With DFT (r2SCAN), we obtain for Ga3LaSc2 (#123) ((001) in-plane biaxial strain of +1.6%) a volume per atom of 21.5 Å^3/atom.

Calculations on NbPt2 (#139) with DFT (r2SCAN) yield a volume per atom of 16.2 Å^3/atom. Measurements on NbPt2 (Immm) find a volume of 15.60 Å³/atom (diffraction).

Calculations on Br4OTlW (#12) ((100) in-plane biaxial strain of -0.8%) with hybrid DFT (HSE06) yield an electronic DOS in a window of about ±0.2 eV centered on the Fermi energy of 0.503 states/eV per atom.

With r²SCAN+rVV10, we obtain for C2N2Se2Sn (#2) (same cell size and shape as SnC2N2S2) a calculated smallest valence-to-conduction band gap at the same k-point of 2.373 eV.

Calculations on Au3Pt (#123) with hybrid DFT (HSE06) yield a volume per atom of 16.9 Å^3/atom.

Calculations on AgCuMgSe2 (#13) with hybrid DFT (HSE06) (remark: doubtful: it includes the strain energy of another functional's geometry) yield a ΔH_f of -0.62 eV/atom.

Calculations on NiY (#63) with MACE-MPA-0 (machine-learned potential) (remark: without LO-TO splitting) yield a highest phonon wavenumber at q = 0 (without LO–TO splitting) of 168 cm-1.

Calculations on HfSe8Sn2Zr (#119) with DFT-PBEsol yield an electronic DOS in a window of about ±0.4 eV centered on the Fermi energy of 0.260 states/eV per atom.

With DFT-PBEsol, we obtain for C4CdN4PbS4 (#5) (remark: without LO-TO splitting) a highest phonon wavenumber at q = 0 (without LO–TO splitting) of 2014 cm-1.

With optB86b-vdW, we obtain for greenockite (CdS) (-2.25% axial strain along [1-100] at fixed cross-section) (remark: without LO-TO splitting) a highest phonon wavenumber at q = 0 (without LO–TO splitting) of 300 cm-1. Measurements on CdS (F-43m) find a highest zone-centre phonon of 246 cm⁻¹ (film, 4.1 nm, 100 K, in situ resonant Raman).

With SCAN, we obtain for NiO6ScSiY (#146) (remark: doubtful: it includes the strain energy of another functional's geometry) a ΔE_mix vs. R-3 NiY2SiO6 and R-3 NiSc2SiO6 of 6.303 meV atom⁻¹.

With hybrid DFT (HSE06), we obtain for AlHf2N (#166) a minimum optical phonon frequency ω_min at the Γ point (imaginary modes negative) of 102.4 cm-1.